With optB88-vdW, we obtain for rock-salt ZrN [Fm-3m] (at 16 GPa) a volume of 11.5 Å³ per atom. In experiments on ZrN (Fm-3m) at ambient pressure, the volume is 11.99 Å³/atom (diffraction).
With DFT-PBE, we obtain for cubic TiF2 [Fm-3m] a volume of 11.6 Å³ per atom. In the lab, it shows a volume of 11.42 Å³/atom (diffraction).
With DFT-PBEsol, we obtain for Ir (at 10 GPa) a volume of 13.7 Å³ per atom. When Ir (Fm-3m) at ambient pressure is measured, the volume is 14.15 Å³/atom (diffraction).
With GFN1-xTB (tight binding), we obtain for wurtzite BN (at 10 GPa) a volume of 5.8 Å³ per atom. Measurements on BN (F-43m) at ambient pressure find a volume of 5.91 Å³/atom (diffraction).
With PET-OMat-S (machine-learned potential), we obtain for PtS [P42/mmc] (-3% biaxial strain in the (001) plane) a volume of 18.4 Å³ per atom. In the lab, unstrained PtS (P42/mmc) shows a volume of 18.36 Å³/atom (diffraction).
With PET-OMat-S (machine-learned potential), we obtain for rhombohedral KO3Br [R3m] (biaxial ε_∥ = +3.6%, (0001) plane) (remark: doubtful: it relaxed to a cell whose proportions differ from the given one's by over 8%) a volume of 19.6 Å³ per atom. Experimentally, unstrained KO3Br (R3m) has a volume of 16.95 Å³/atom (diffraction).
With revPBE, we obtain for GaP a volume of 21.6 Å³ per atom. In experiments on GaP (F-43m), the volume is 20.24 Å³/atom (diffraction).
With DFT-PBE, we obtain for B2 PdCu [Pm-3m] a volume of 13.7 Å³ per atom. Experiment gives PdCu (Pm-3m) a volume of 13.34 Å³/atom (diffraction).
Calculations on fluorite-type PtSn2 (+3% [111] uniaxial strain) with DFT-PBEsol yield a volume of 22.6 Å³ per atom. In the lab, unstrained PtSn2 (Fm-3m) shows a volume of 22.19 Å³/atom (diffraction).
With DFT-PBEsol, we obtain for hexagonal WC [P-6m2] (+2.4% uniaxial strain along [0001]) a volume of 10.4 Å³ per atom. When unstrained WC (P-6m2) is measured, the volume is 10.32 Å³/atom (diffraction).
With PET-OMat-S (machine-learned potential), we obtain for trigonal Zr2HfC3 [P-3m1] a volume of 12.9 Å³ per atom.
With DFT-r2SCAN, we obtain for hexagonal La2O2S a volume of 19.8 Å³ per atom. When La2O2S (P-3m1) is measured, the volume is 19.70 Å³/atom (diffraction).